r²SCAN run on body-centered cubic tantalum metal finished: volume per atom = 18.2 Å³ per atom [observed: volume 18.06 Å³/atom (diffraction)]
LDA run on InP (indium(III) phosphide) (P63mc), at 10 GPa finished: volume per atom = 22.2 Å³ per atom [observed: InP (F-43m) at ambient pressure: volume 25.03 Å³/atom (diffraction)]
HSE06@PBE run on La2O3 (lanthana) (P6/mmm), +1% biaxial strain in the (0001) plane finished: calculated Eg (direct) = 3.486 eV [observed: La2O3 (C-form, Ia-3): optical gap 5.6 eV (film, onset of strong absorption, UV absorption edge)]
PBE+D3(BJ) run on MoVS4 (P-6m2), +3% biaxial strain in the (0001) plane, other dimensions held finished: net magnetization = 0.13 Bohr magnetons per atom
PBE run on LaCrPb (P63/mmc) finished: largest single-site spin moment (m_max) = 3.720 μ_B
PBEsol run on TiNbRu4PtAl3 (Amm2) finished: volume per atom = 14.1 Å³ per atom
HSE06@PBE run on CaCl2-type calcium bromide (Pnnm), +0.5% uniaxial strain along [010] finished: calculated Eg (direct) = 5.951 eV
PW91 run on TiWAl6 (P4/mmm) finished: formation energy from the elements = -0.28 eV atom⁻¹
PBE run on hcp aluminum (P63/mmc) finished: volume per atom = 16.6 Å³ per atom [observed: Al (Fm-3m): volume 16.60 Å³/atom (diffraction)]
PBEsol run on TiGeO4 (F-43m), on the lattice of SiGeO4 (remark: without LO-TO splitting) finished: highest Γ-point phonon frequency = 1322 cm⁻¹
r2SCAN+D3(BJ) run on WZrS3Se (P3m1), +1.2% biaxial strain in the (0001) plane finished: strain along the (0001) plane normal = -0.442 %
GW (G0W0@PBE) run on Mg2ZnO3 (P-3m1), +2% biaxial strain in the (0001) plane, other dimensions held finished: calculated band gap = 5.16 eV
PBE run on AgFeOS (R3m) finished: density of states within about 0.2 eV of the Fermi energy = 0.638 states/eV per atom, average Fermi velocity = 2.512 10⁵ m/s, spin polarization P close to the Fermi level = -41.85 %, largest single-site spin moment (m_max) = 2.354 μ_B
MACE-MPA-0 (machine-learned potential) run on BAl2AsSb2 (Cm) finished: B0 = 69 GPa
PBE run on Pb6SeS2Te3 (P31m) finished: ρ = 6.157 g/cm³, mean NN distance = 2.944 angstrom, unit cell dimension a = 9.239 angstrom, lattice constant c = 6.454 angstrom, average distance from the Pb site to its 4 nearest neighbors = 3.064 angstrom
r²SCAN run on ordered Hf0.75Ti0.25O2 (I-42m), +1.2% uniaxial strain along [110] finished: mean transverse normal strain = -0.638 %
PBE0@PBE run on MgZnW2O8 (P2), -2% biaxial strain in the (001) plane finished: calculated Eg (direct) = 5.630 eV
PW91 run on spinel AgIn5S8, +1% biaxial strain in the (001) plane finished: strain energy = 0.639 meV atom⁻¹, average of the two in-plane principal stresses (tension taken as positive) = 0.426 GPa
PBE+D3(BJ) run on AlBN2 (P-6m2) finished: volume per atom = 12.2 Å³ per atom
PBE+U run on Ag2MnFeF7 (Imma) finished: volume per atom = 14.7 Å³ per atom
GFN1-xTB (tight binding) run on Si9C (Imm2), +4.5% shear strain between [001] and [010] (remark: doubtful: so small a gap may close between the k-points) finished: calculated band gap = 0.08 eV
PBEsol run on InAlO3 (P63/mmc) finished: volume per atom = 10.9 Å³ per atom
vdW-DF-cx run on NbVN2 (P3m1), +2% uniaxial strain along [1-100], other dimensions held finished: average Fermi velocity = 2.617 10⁵ m/s
WC run on SrHfO3 (strontium hafnate) (Imma), +3% biaxial strain in the (001) plane, other dimensions held finished: effective mass of electrons = 0.56 m_e
PBE run on ScGa3Al2N6 (Cm), +1.5% uniaxial strain along [100], other dimensions held finished: mean NN distance = 1.948 angstrom, minimum first-shell coordination distance d_min of Ga = 1.959 angstrom, largest Ga–ligand distance in the first coordination shell = 2.030 angstrom
PBEsol+U run on GdRu2Si2 (I4/mmm) finished: density of states within about 0.2 eV of the Fermi energy = 0.503 states/eV per atom, spin polarization P close to the Fermi level = -6.84 %, largest single-site spin moment (m_max) = 7.071 μ_B [observed: ordered moment 6.98 μB (tetragonal ThCr2Si2-type, for Gd, 5 K, neutron powder diffraction)]
HSE06 run on CaVAsO6 (Cm), -0.5% biaxial strain in the (001) plane finished: calculated Eg (direct) = 3.925 eV
PET-MAD-S 1.6 (machine-learned potential) run on Ga5InN6 (P3m1), +1% biaxial strain in the (0001) plane finished: strain energy = 2.880 meV atom⁻¹, average of the two in-plane principal stresses (tension taken as positive) = 3.736 GPa
r2SCAN+rVV10 run on Sr2HfPbO6 (Fm-3m) (remark: without LO-TO splitting) finished: highest Γ-point phonon frequency = 830 cm⁻¹
r²SCAN run on half-Heusler MnPtSn (F-43m) finished: density of states within about 0.2 eV of the Fermi energy = 0.550 states/eV per atom, average Fermi velocity = 6.768 10⁵ m/s, spin polarization P close to the Fermi level = -22.73 %, largest single-site spin moment (m_max) = 4.078 μ_B [observed: ordered moment 3.52 μB (cubic half-Heusler, for Mn, 2 K, powder neutron diffraction)]
GW (G0W0@LDA) run on wurtzite aluminum nitride (P63mc), +2% biaxial strain in the (0001) plane finished: calculated band gap = 5.21 eV [observed: unstrained AlN (wurtzite, P63mc): band gap 5.9 eV (300 K)]
LDA run on MnCo3 (Pm-3m) (remark: doubtful: it includes the strain energy of another functional's geometry) finished: formation energy from the elements = 0.21 eV atom⁻¹